According to r2SCAN0, Ba₂SmInSe₅ [#36] (remark: 4f levels left out) has a calculated bandgap energy of 2.98 eV.
In the lab, Pb2VO2(SeO3)2Cl (P21) shows a volume of 15.75 Å³/atom (293 K, diffraction). At the r²SCAN level, Pb₂VO₂(SeO₃)₂Cl [#4] shows a volume per atom of 15.9 A^3/atom.
Experiment gives YMnO3 (hexagonal, P63cm) a saturation moment per atom of 0.04 μB (in a saturating field, average per Mn over oxygen-deficient strained film on Al2O3 with coexisting ferromagnetic and antiferromagnetic regions, SQUID magnetometry). At the vdW-DF2 level, h-yttrium manganite [#185] (remark: in its own antiferromagnetic order) shows a total magnetic moment per atom of 0.00 μ_B/atom.
In the lab, ZrN (Fm-3m) shows a volume of 11.99 Å³/atom (diffraction). According to GGA-PBE, rock-salt ZrN [Fm-3m] has a volume per atom of 12.1 A^3/atom.